We ran r2SCAN+rVV10 on Sr₂CuO₂IBr in I4mm and found that its total magnetic moment per atom is 0.00 μ_B/atom.
When Ti₂F₁₃ in P1̄ is calculated with r2SCAN+rVV10, the total magnetic moment per atom is 0.07 μ_B/atom.
When MnPtCu₂ in I4/mmm is calculated with r²SCAN, the total magnetic moment per atom is 1.09 μ_B/atom.
When Zr₂CoAu in Amm2 is calculated with r²SCAN, the total magnetic moment per atom is 0.00 μ_B/atom.
We ran r2SCAN+rVV10 on CsPtS₂ in Cmcm and found that its total magnetic moment per atom is 0.00 μ_B/atom.
We ran r2SCAN+U on Yb2Co(SO4)2(TeO3)2 in P-1 and found that its total magnetic moment per atom is 0.05 μ_B/atom.
We ran r2SCAN+rVV10 on K₄AmP₂S₈ in Ibam and found that its total magnetic moment per atom is 0.00 μ_B/atom.
When Sc₂InGa in Pmma is calculated with r²SCAN, the total magnetic moment per atom is 0.00 μ_B/atom.
When Cr2RhN in P-6m2 is calculated with r²SCAN, the total magnetic moment per atom is 0.00 μ_B/atom.
When InCrVF₆ in P312 is calculated with r2SCAN+U, the total magnetic moment per atom is 0.67 μ_B/atom.
When EuMg₂Sb₂ in P3̄m1 is calculated with r2SCAN+rVV10, the total magnetic moment per atom is 0.00 μ_B/atom. As measured, it has a saturation moment per atom of 1.4 μB (trigonal CaAl2Si2-type, single crystal, in a saturating field, 1.8 K, isothermal magnetization up to 5.5 T).
When MnAl₄ in Cm is calculated with r²SCAN, the total magnetic moment per atom is 0.00 μ_B/atom.